Computed values

With r2SCAN, we obtain for the (113) face of ThHg2Sn [P4/mmm, #123] a surface energy of 0.9 J m⁻².
Calculations on CaAu6Bi2 [P3m1] with r2SCAN (remark: with spin-orbit coupling) yield an energy above the convex hull of competing phases of 44 meV per atom.
In experiments on TiSi2 (C49, Cmcm), the Young's modulus is 142 GPa (film, wafer curvature). In experiments on TiSi2 (Fddd), the shear modulus is 116.9 GPa (single crystal, Hill average of Nakamura's measured elastic constants). With r2SCAN, we obtain for C49-TiSi2 a shear modulus G of 116 GPa and a Young's modulus of elasticity of 270 GPa.
With r2SCAN+rVV10, we obtain for the (0001) face of 1T-GeS2 a surface energy of 0.1 J m⁻².